DFT results

orthorhombic Al2InAs2Sb in Imm2 (uniaxial [010] strain of -0.8%) was studied in PET-OMAD-S (machine-learned potential), where its volume equals 26.3 Å³/atom.

Within PET-OMat-S (machine-learned potential), Pb5SnSe6 in P2/m (-0.8% biaxial strain in the (010) plane) is found to have a volume of 29.4 Å³/atom.

Within PET-MAD-S 1.6 (machine-learned potential), orthorhombic perovskite TiBaO3 (-1.2% equibiaxial strain in (001)) is found to have a volume of 12.8 Å³/atom. When unstrained TiBaO3 (Amm2) is measured, the volume is 12.87 Å³/atom (diffraction).

Within SevenNet-l3i5 (machine-learned potential), monoclinic MnCdSeTe in Cm (-1% equibiaxial strain in (001)) is found to have a volume of 30.3 Å³/atom.

Within PBE, orthorhombic Re4V in Fmmm is found to have a volume of 14.7 Å³/atom.

SnGeTe2 in Fd-3m was studied in PBE, where its volume equals 29.8 Å³/atom.

orthorhombic BaH2 in Pnma was studied in MACE-MPA-0+D3(BJ) (machine-learned potential), where its volume equals 17.6 Å³/atom. In experiments on BaH2 (Pnma), the volume is 18.54 Å³/atom (diffraction).

hexagonal CuO in P63/mmc was studied in PBE+D3(BJ), where its volume equals 12.6 Å³/atom. Measurements on CuO (C2/c) find a volume of 10.13 Å³/atom (diffraction).

orthorhombic CuCoC2 in Amm2 (at a pressure of 3 GPa) was studied in SevenNet-0 (machine-learned potential) (remark: doubtful: it relaxed to a cell whose proportions differ from the given one's by over 8%), where its volume equals 7.5 Å³/atom.

Within MACE-MPA-0 (machine-learned potential), α-Si3N4 (+1% equibiaxial strain in (0001)) is found to have a volume of 10.8 Å³/atom. Measurements on unstrained Si3N4 (P31c) find a volume of 10.49 Å³/atom (diffraction).

Within optB88-vdW, tetragonal ZrHfSi2O8 in I-4m2 (+1.5% equibiaxial strain in (001)) is found to have a volume of 11.2 Å³/atom.

tetragonal Sn2MgPb2Te5 in P4mm was studied in PET-MAD-S 1.6 (machine-learned potential), where its volume equals 31.8 Å³/atom.

Within PET-OMat-S (machine-learned potential), tetragonal Nb4N5 in I4/m is found to have a volume of 11.5 Å³/atom. When it is measured, the volume is 11.28 Å³/atom (diffraction).

Within MACE-MPA-0 (machine-learned potential), rhombohedral GaIn3Cd2O8 in R-3m (+1.6% equibiaxial strain in (0001)) is found to have a volume of 14.0 Å³/atom.

tetragonal Cu2TaZr in P4mm was studied in PBEsol, where its volume equals 15.7 Å³/atom.

Within MACE-MPA-0 (machine-learned potential), rhombohedral MgHgPb3Te5 in R3m (at a pressure of 6 GPa) is found to have a volume of 28.9 Å³/atom.

TiCrC in R3m was studied in PBE, where its volume equals 11.4 Å³/atom.

Within PBEsol, monoclinic ZrHf3N4 in C2/m (uniaxial [001] strain of -2%) is found to have a volume of 11.3 Å³/atom.

Within WC, hexagonal WO3 in P6/mmm is found to have a volume of 15.0 Å³/atom. In experiments on WO3 (P6/mmm), the volume is 14.99 Å³/atom (diffraction).

FeB-type PtY in Pnma was studied in PET-OMat-S (machine-learned potential), where its volume equals 22.3 Å³/atom.

monoclinic SnCdGe2O7 in C2 was studied in r2SCAN, where its volume equals 13.0 Å³/atom.

Within r2SCAN, alpha-Zr is found to have a volume of 23.5 Å³/atom. Experiment gives it a volume of 23.28 Å³/atom (diffraction).

Within PBEsol, Co2P in Fm-3m is found to have a volume of 11.0 Å³/atom. In the lab, Co2P (Pnma) shows a volume of 10.92 Å³/atom (diffraction).

thortveitite-type In2Si2O7 (uniaxial [100] strain of +1.2%) was studied in PBEsol, where its volume equals 12.1 Å³/atom. Measurements on unstrained In2Si2O7 (C2/m) find a volume of 11.89 Å³/atom (300 K, diffraction).

LaFe3B4O12 in C2 was studied in PBE+U, where its volume equals 10.6 Å³/atom. Experiment gives LaFe3B4O12 (R32) a volume of 10.09 Å³/atom (diffraction).

Within r2SCAN, orthorhombic Ti3Ca2BaO9 in Cmmm is found to have a volume of 11.9 Å³/atom.

wurtzite CdSe in P63mc was studied in PBE, where its volume equals 29.9 Å³/atom. In experiments on CdSe (P63mc), the volume is 28.05 Å³/atom (diffraction).

trigonal GaScP2 in P3m1 (at a pressure of 6 GPa) was studied in PBE, where its volume equals 21.9 Å³/atom.

rhombohedral AlBiO3 in R3c was studied in PBEsol, where its volume equals 11.1 Å³/atom.

Within PBE, La2Zn17 in R-3m is found to have a volume of 16.9 Å³/atom. Experiment gives La2Zn17 (R-3m) a volume of 16.89 Å³/atom (diffraction).

Al2TeSe in Cm was studied in PBE+D3(BJ), where its volume equals 27.7 Å³/atom.

trigonal AlTi3HfN3 in P-3m1 (uniaxial [0001] strain of -1%) was studied in PBE, where its volume equals 12.0 Å³/atom.